Simulation summary

CrPbO4 in No. 14, structure relaxed at the r²SCAN level by G₀W₀@PBE => calculated band gap 3.27 eV; vs experiment: band gap = 2.3 eV
wurtzite-stannite CdCu2GeS4, structure relaxed at the r²SCAN level by G₀W₀@r2SCAN => calculated band gap 1.63 eV; vs experiment: band gap = 2.05 eV (orthorhombic wurtzite-like, quoted from earlier experiment)
Np2Cs3O7 in No. 11 by DFT (r2SCAN) => calculated band gap 1.20 eV
gamma-CuBr in F-43m, on the r2SCAN structure by G₀W₀@HSE06 => calculated band gap 3.11 eV; vs experiment: band gap = 3.0 eV
Sn2ZnCdCu4S8 in No. 111 by GW (G₀W₀@r2SCAN) => calculated band gap 0.92 eV
CdSnxGe1−xAs2 (x = 0.65) in No. 122, substitutionally disordered alloy by hybrid DFT (HSE06) => calculated band gap 0.32 eV
InCd2AgSe4 in No. 121 by GW (G₀W₀@r2SCAN) => calculated band gap 1.42 eV
WZnSr2O6 in No. 87 by GW (G₀W₀@r2SCAN) => calculated band gap 5.07 eV
MnLiCs2Br6 in No. 164 by hybrid DFT (HSE06) => calculated band gap 0.19 eV
ScNbNi2Sn2 in R3m by GW (G₀W₀@r2SCAN) => calculated band gap 0.63 eV
Ba2Ag2CoO2Se2 in I4/mmm by hybrid DFT (HSE06) => calculated band gap 1.89 eV; vs experiment: band gap = 1.49 eV (optical)
orthorhombic ZnSb in Pbca by revTPSS => calculated band gap 0.00 eV; vs experiment: band gap = 0.5 eV (298 K)
Na3CrPu3S8 in R-3m by hybrid DFT (HSE06) => calculated band gap 0.52 eV
FeNbSb half-Heusler by GW (G₀W₀@r2SCAN) => calculated band gap 0.72 eV; vs experiment: band gap = 0.41 eV (room-temperature FTIR reflectance)
hexagonal La2O2S, structure relaxed at the r²SCAN level by G₀W₀@PBE => calculated band gap 4.42 eV
CeLiI4 in No. 10 by hybrid DFT (HSE06) => calculated band gap 3.11 eV